DFT results

[DFT-PBEsol] Mo3S4Te2, sheet, +0.8% uniaxial strain along a shortest lattice vector (remark: doubtful): ionization energy = 4.88 eV
[DFT-PBE] orthorhombic ZrTaNbN3 (space group Imm2): longest Nb–X distance (X = first-shell neighbor) = 2.318 Å
[HSE06@PBE] Li2LuCl5 (space group I4/m), -2.25% uniaxial strain along [110]: theoretical minimum direct band gap = 6.404 eV
[GFN1-xTB (tight binding)] α-Si3N4 (space group P31c), +2.4% biaxial strain in the (0001) plane: cell volume per atom = 11.8 A^3/atom; vs lab value: unstrained Si3N4 (P31c): volume 10.49 Å³/atom (diffraction)
[DFT-r2SCAN] β-TaNO (space group P21/c): minimum first-shell distance around Ta = 2.012 Å, longest Ta–X distance (X = first-shell neighbor) = 2.166 Å
[DFT-PBE] monoclinic Mo6Ni11C5 (space group C2/m): net magnetic moment μ = 0.00 μB/atom
[WC] V2Si3C3Sn2 (space group P3m1): near-Fermi-level density of states (DOS, window half-width ≈ 0.2 eV) = 0.648 states/eV per atom, spin polarization near EF = -1.05 %, maximum local spin moment = 2.413 Bohr magnetons
[DFT-PBE] ZnTe (space group P63/mmc): formation enthalpy = -0.15 eV atom⁻¹; vs lab value: ZnTe (F-43m): formation enthalpy -28.1 kcal/mol (298 K)
[DFT (LDA)] rhombohedral Au4InBi (space group R3), +3% [0001] uniaxial strain, lateral dimensions fixed: uniaxial stress (+ tensile, − compressive) = 4.188 GPa
[PET-MAD-S 1.6 (machine-learned potential)] Zn4SeTe3 (space group R3m): Voigt–Reuss–Hill shear modulus = 25.13 GPa, E_VRH = 64.49 GPa, elastic constant C11 = 87.73 GPa, elastic constant C12 = 32.33 GPa, elastic constant C13 = 27.96 GPa, elastic constant C33 = 94.64 GPa
[MACE-MPA-0 (machine-learned potential)] orthorhombic Hf2TiSe6 (space group Immm) (remark: doubtful: it relaxed to a cell whose proportions differ from the given one's by over 8%; without LO-TO splitting): highest optical phonon frequency at Γ = 193 cm^-1
[PBE+D3(BJ)] tetragonal In3NAs2 (space group I-4m2): cell volume per atom = 23.9 A^3/atom
[PET-MAD-S 1.6+D3(BJ) (machine-learned potential)] AlB5N6 (space group P-62m), +1.5% uniaxial strain along [1-100]: total energy per atom referenced to zero strain = 4.406 meV/atom, uniaxial stress (+ tensile, − compressive) = 9.907 GPa
[DFT-PBEsol] LaYAl2O6 (space group P4/mmm): formation enthalpy = -3.39 eV atom⁻¹
[SCAN] orthorhombic YbScSi2 (space group Amm2), -0.75% (100) biaxial strain: near-Fermi-level density of states (DOS, window half-width ≈ 0.2 eV) = 0.544 states/eV per atom, average Fermi velocity = 3.608 10⁵ m/s
[PBEsol+D3(BJ)] rhombohedral gallium(II) sulfide (space group R3m), +3.6% [0001] uniaxial strain, lateral dimensions fixed: theoretical VBM–CBM gap = 1.59 eV; vs lab value: GaS (3-layer polytype, R3m): band gap 2.53 eV (nanostructure, optical)
[DFT-PBE] ZrHf3O8 (space group Cm) (remark: doubtful: the result may have an error that comes from the set-up or the analysis): mean first-shell distance ⟨R⟩ for the Hf site = 2.073 Å
[DFT-PBE] orthorhombic TiPtSi (space group Pnma): theoretical VBM–CBM gap = 0.00 eV
[DFT-PBE] CoPt3Si8 (space group Cmmm), -1.5% uniaxial strain along [001]: a-axis lattice constant = 8.062 Å, b-axis lattice constant = 11.61 Å, lattice parameter c = 3.929 Å, crystal density = 7.844 g cm⁻³, mean nearest-neighbour (NN) spacing = 2.395 Å, minimum first-shell distance around Si = 2.337 Å
[HSEsol] tetragonal Hf2PbSiO8 (space group I-4m2): theoretical VBM–CBM gap = 3.67 eV
[r2SCAN+D3(BJ)] trigonal tellurium (space group P3121), -2.4% (0001) biaxial strain (remark: without LO-TO splitting): highest optical phonon frequency at Γ = 134 cm^-1; vs lab value: unstrained Te (trigonal, P3121): highest zone-centre phonon 140 cm⁻¹ (300 K, Raman scattering)
[HSEsol] copper tungsten sulfide, freestanding sheet: EA = 3.94 eV
[DFT-PBE] GeSnSe4, sheet: theoretical minimum direct band gap = 0.416 eV
[mBJ] tetragonal HfZr2TiO8 (space group I-42m): hole eff. mass (directional harmonic avg.) = 1.944 m_0